DFT results

- GdPdTl (space group No. 189): r²SCAN average volume per atom 22.6 Å³/atom [experiment: volume 22.09 Å³/atom (diffraction)]
- Li$_{3}$Ni$_{4}$PtGa$_{2}$ (space group No. 166): r²SCAN bulk modulus B 132 GPa
- YCuZnP$_{2}$ (space group No. 156): r²SCAN mass density 5.25 g/cm3, energy relative to competing phases -34 meV atom⁻¹, cohesion energy 4.17 eV atom⁻¹
- BaSbO$_{2}$Cl (space group No. 63): HSE06 computed band-gap energy 4.03 eV